Crystal & Symmetry & System & Theory & Remark & Result & experimental value \\
\hline
tetragonal CoGa₃ & P4₂/mnm, no. 136 & - & B3LYP & - & net magnetic moment 0.00 μB per atom & - \\
orthorhombic LiInS₂ (lithium indium sulfide) & Pna2₁, no. 33 & geometry: r2SCAN & G₀W₀@r²SCAN, plus r²SCAN's shift by spin-orbit coupling & - & calculated band gap 3.88 eV & band gap = 3.57 eV (orthorhombic, direct) \\
tetragonal ThOSe (thorium oxyselenide) & P4/nmm, no. 129 & - & revPBE & - & lattice constant a 4.054 Å; lattice constant c 7.156 Å & a = 4.04, c = 7.02 Å (PbFCl type) \\
B2 TiFe & - & - & PBE0 & - & lattice constant a 3.070 Å & a = 2.978 Å (bcc, 298 K) \\
zinc-blende cuprous bromide & - & - & SCAN & - & elastic constant C33 58.9 GPa; elastic constant C44 18.8 GPa; elastic constant C66 18.8 GPa & C44 = 14.7 GPa \\
monoclinic gallium(III) oxide & - & - & r²SCAN+rVV10 & - & calculated least direct gap 3.08 eV & smallest direct gap = 4.76 eV (β, monoclinic) \\
Ca3Al2Si3O12 & Ia-3d & - & optB88-vdW & - & isotropic shear modulus 102 GPa; isotropic Young's modulus 254 GPa; isotropic Poisson's ratio 0.239; elastic constant C11 308 GPa; elastic constant C12 89.2 GPa; elastic constant C13 89.2 GPa & shear modulus = 108.9 GPa (cubic garnet, single crystal, Brillouin spectroscopy), Poisson's ratio = 0.24 (grossular), C11 = 318.9 GPa (grossular garnet, single crystal, 300 K), C12 = 91 GPa (295 K, Brillouin scattering) \\
thio-LISICON Li₄GeS₄ & - & - & LDA & - & calculated band gap 2.26 eV & band gap = 4.13 eV (orthorhombic) \\
cubic FeV₂O₄ & Fd3̄m, no. 227 & - & vdW-DF-cx & - & formation energy -2.01 eV per atom & - \\
tetragonal Ba₉SrTi₁₀O₃₀ & P4, no. 75 & - & BLYP & it relaxed far from the starting structure & volume 14.4 Å³ per atom & - \\
chalcopyrite cadmium tin arsenide & - & - & OFR2 & - & elastic constant C33 78.3 GPa; elastic constant C44 33.9 GPa; elastic constant C66 33.4 GPa & - \\
triclinic Rb₂In₂(Te₄O₁₀)(TeO₃)₂ & P1̄, no. 2 & geometry: r2SCAN & G₀W₀@r²SCAN, plus r²SCAN's shift by spin-orbit coupling & - & calculated band gap 5.13 eV & - \\
ZnO (zinc(II) oxide) & - & - & vdW-DF2 & - & calculated least direct gap 0.69 eV & band gap = 3.3 eV (298 K) \\
α-cadmium phosphide & P4₂/nmc, no. 137 & - & SCAN & - & calculated least direct gap 0.31 eV & band gap = 0.55 eV (bulk) \\
rhombohedral Li₂MoO₄ (dilithium molybdate) & R3̄, no. 148 & - & r²SCAN+rVV10 & - & formation energy -2.33 eV per atom & formation enthalpy = -363.36 kcal/mol (298 K) \\
Ba2B6O9(OH)4 & P21 & - & AM05 & - & lattice constant a 6.848 Å; lattice constant b 8.727 Å; lattice constant c 8.499 Å; cell angle β 101.02 degrees & - \\
stibnite-type bismuth(III) sulfide & - & - & PBE+D3 & - & highest phonon at Γ with LO-TO splitting 291 cm⁻¹ & - \\
szomolnokite (FeSO₄·H₂O) & C2/c, no. 15 & - & r²SCAN+rVV10 & - & cohesive energy 4.38 eV per atom & - \\
hexagonal Cs₂W₃O₉(TeO₃) & P6₃, no. 173 & - & PBEsol & - & isotropic shear modulus 28.0 GPa; isotropic Young's modulus 71.8 GPa; isotropic Poisson's ratio 0.283; elastic constant C11 159 GPa; elastic constant C12 60.9 GPa; elastic constant C13 28.5 GPa & - \\
cubic perovskite potassium manganese trifluoride & - & - & HSE06 & - & spin moment of Mn 4.25 μB & ordered moment = 5.1 μB (perovskite, for Mn, neutron diffraction) \\
orthorhombic Pd₂Al & Pnma, no. 62 & - & r2SCAN & - & volume 14.5 Å³ per atom & - \\
perovskite strontium germanate & - & - & B3LYP & - & electronic permittivity 4.16 & - \\
beta-gallium(II) sulfide & P6₃/mmc, no. 194 & - & HSE06+D3 & - & bulk modulus 41 GPa & bulk modulus = 37 GPa \\
rock-salt rubidium bromide & - & - & BEEF-vdW & - & elastic constant C33 28.5 GPa; elastic constant C44 4.1 GPa; elastic constant C66 4.1 GPa & C44 = 3.8 GPa (NaCl type, single crystal, 298 K) \\